Calculated properties

When Li3Ca2PaSe6 [C2/m] is calculated with r²SCAN, the electron effective mass at 7° from the a axis is 45 m_e and the me* along b is 47 m_e. We ran r²SCAN on Gd₄N₂Se₃ [C2/m, no. 12] and found that its me* along b is 0.44 m_e, its electron effective mass at 18° from the a axis is 2.3 m_e and its me* (18° from c*) is 4.8 m_e. When Ca₂C₃ [Fdd2, no. 43] is calculated with r²SCAN, the electron m* (∥ a) is 0.31 m_e, the me* along b is 1.8 m_e and the electron effective mass along the c axis is 1.8 m_e. We ran r2SCAN+U on Yb2Co(SO4)2(TeO3)2 [P-1] and found that its electron effective mass at 14° from the a axis is 22 m_e and its effective mass of electrons (18° from the normal to the a–c plane) is 34 m_e. We ran r2SCAN+rVV10 on Na₃ErBi₂Se₆ [C2/m, no. 12] and found that its me* along b is 0.32 m_e, its electron m* (∥ a) is 0.32 m_e and its electron effective mass perpendicular to the ab plane is 10 m_e. When NaCeMoO₄ [Imma, no. 74] is calculated with r2SCAN+U, the me* along b is 20 m_e. We ran r2SCAN+rVV10 on Zn2IrBr8 [C2/m] and found that its me* along b is 2.5 m_e and its electron effective mass m* along a direction tilted 16° from the reciprocal axis a* is 17 m_e. When SrTiO3 (I4/mcm) is measured, the electron mass is 1.5 m_e (single crystal, quantum oscillations). We ran r²SCAN on tetragonal SrTiO3 [I4/mcm] and found that its electron effective mass in the ab plane is 0.75 m_e and its electron effective mass along the c axis is 0.63 m_e. We ran r2SCAN+rVV10 on Ba₂CaS₂I₂ [I4/mmm, no. 139] and found that its electron effective mass in the ab plane is 0.94 m_e and its electron effective mass along the c axis is 0.47 m_e. We ran r²SCAN on Ba3BiRu2O9 [C2/c] and found that its electron m* (∥ a) is 15 m_e and its me* along b is 20 m_e. When CuAl3As2Se2 [P-4m2] is calculated with r²SCAN, the electron effective mass in the ab plane is 0.31 m_e and the electron effective mass along the c axis is 2.5 m_e. We ran r2SCAN+rVV10 on Cs₂UO₂Se₂ [C2/m, no. 12] and found that its me* along b is 3.2 m_e. When Fe₄O(PO₄)₂ [P2₁/c, no. 14] is calculated with r2SCAN+U, the me* (18° from c*) is 0.76 m_e, the me* along b is 0.87 m_e and the electron effective mass at 18° from the a axis is 0.92 m_e. We ran r²SCAN on Th2N2Po [I4/mmm] and found that its electron effective mass in the ab plane is 0.74 m_e and its electron effective mass along the c axis is 3.1 m_e. When Rb₃AcTa₂O₈ [P-3m1, no. 164] is calculated with r²SCAN, the electron effective mass in the ab plane is 0.46 m_e and the electron effective mass along the c axis is 0.59 m_e. When C₂₀H₂₄ [R-3, no. 148] is calculated with r2SCAN+rVV10, the electron effective mass in the ab plane is 2.4 m_e and the electron effective mass along the c axis is 1.7 m_e. When PdCrSnO₆ [P4₂nm, no. 102] is calculated with r²SCAN, the electron effective mass in the ab plane is 6.9 m_e. We ran r²SCAN on ZnCrPuO₆ [P-31c, no. 163] and found that its electron effective mass in the ab plane is 9.7 m_e and its electron effective mass along the c axis is 17 m_e. We ran r²SCAN on Ba₄AlSbO₈ [Cmmm, no. 65] and found that its electron m* (∥ a) is 0.48 m_e, its electron effective mass along the c axis is 0.49 m_e and its me* along b is 0.52 m_e. We ran r²SCAN on Ga₂SbP [I-42d, no. 122] and found that its electron effective mass in the ab plane is 0.17 m_e and its electron effective mass along the c axis is 0.18 m_e. We ran r²SCAN on RbLiZnO₂ [I-4m2, no. 119] and found that its electron effective mass in the ab plane is 0.35 m_e and its electron effective mass along the c axis is 0.37 m_e. We ran r²SCAN on BaCu₂ZrS₄ [I222, no. 23] and found that its electron m* (∥ a) is 0.60 m_e, its electron effective mass along the c axis is 1.0 m_e and its me* along b is 1.3 m_e. We ran r²SCAN on Ba4OF6 [P42/nmc] and found that its electron effective mass in the ab plane is 0.62 m_e and its electron effective mass along the c axis is 0.56 m_e. We ran r²SCAN on ErTmW₂N₆ [C2/c, no. 15] and found that its electron effective mass along a direction 20° from [001] is 1.2 m_e, its me* along b is 1.7 m_e and its electron effective mass m* along a direction tilted 20° from the reciprocal axis a* is 3.4 m_e. When Na3Ni2OsO6 [C2/m] is calculated with r2SCAN+U, the electron m* (∥ a) is 0.94 m_e and the me* along b is 0.95 m_e. When alpha-gallium oxyhydroxide is calculated with r²SCAN, the me* along b is 0.30 m_e, the electron m* (∥ a) is 0.31 m_e and the electron effective mass along the c axis is 0.35 m_e. We ran r2SCAN+rVV10 on CsNaMg2As2 [P4mm] and found that its electron effective mass in the ab plane is 0.17 m_e and its electron effective mass along the c axis is 0.23 m_e. We ran r2SCAN+U+rVV10 on Cs2MnCl2F2 [I4/mmm] and found that its electron effective mass in the ab plane is 0.55 m_e and its electron effective mass along the c axis is 0.39 m_e. When Na₂CaRuCl₈ [P2/m, no. 10] is calculated with r2SCAN+rVV10, the electron m* (∥ a) is 4.9 m_e. When AgVF₆ [R-3, no. 148] is calculated with r²SCAN, the electron effective mass in the ab plane is 8.8 m_e and the electron effective mass along the c axis is 16 m_e. When Sr₂CaPbSe₄ [P2/m, no. 10] is calculated with r2SCAN+rVV10, the me* along b is 0.34 m_e, the me* at 2° from [101] is 0.37 m_e and the me* at 3° from [10−1] is 0.96 m_e. When AgBr2Cl5 [P1] is calculated with r2SCAN+rVV10, the electron effective mass m* along a direction tilted 21° from the reciprocal axis a* is 0.34 m_e, the me* at 20° from [01−1] is 3.7 m_e and the me* at 12° from [111] is 17 m_e.